Calculated properties

- RbClF2 [No. 12]: GGA-PBEsol mean electron effective mass 1.44 electron masses
- NdInO [No. 129]: r2SCAN meta-GGA net magnetic moment 1.12 μB per atom
- RbKH2I4 [No. 23]: HSE06 hybrid DFT elastic Debye temperature 110.4 K
- SrMgOTe [No. 186]: HSE06 hybrid DFT mean electron effective mass 0.29 electron masses
- CsHSe3 [No. 4]: r2SCAN meta-GGA mean electron effective mass 0.83 electron masses
- Ta2BeCo3 [No. 166], constrained to the Ta2BeNb3 lattice: DFT-LDA net magnetic moment 0.66 μB per atom
- Bi2OS2 [No. 129], applied [001]–[100] shear of +4.5%: HSE06+D3 lowest optical phonon at the zone centre (negative if imaginary) 24.39 cm⁻¹
- Bi2TeSe2 [No. 12]: PET-OMat-S+D3(BJ) (machine-learned potential) volume 30.1 Å³ per atom [experiment: Bi2TeSe2 (R-3m): volume = 29.43 Å³/atom (diffraction)]
- CsKMg2As2 [P4mm], on the lattice of CsKMg2P2: vdW-DF2 computed smallest direct gap 1.003 eV
- wurtzite indium phosphide, [1-100] axis strained uniaxially by +0.75%: r2SCAN meta-GGA lattice constant a 4.189 Å, lattice constant c 6.834 Å, density 4.687 g/cm³, mean distance to the nearest neighbour 2.557 Å, shortest distance from In to its first shell of neighbours 2.557 Å, longest distance from In to its first shell of neighbours 2.564 Å [experiment: InP (P63mc): a = 4.142, c = 6.801 Å (nanostructure, X-ray diffraction); unstrained InP (zincblende, F-43m): density = 4810 kg/m³ (298 K)]
- Cd3Mg2Se2Te3 [R3m]: GGA-PBEsol lowest optical phonon at the zone centre (negative if imaginary) 20.64 cm⁻¹
- Hf2SnGeO8 [No. 21]: SCAN+rVV10 volume 12.8 Å³ per atom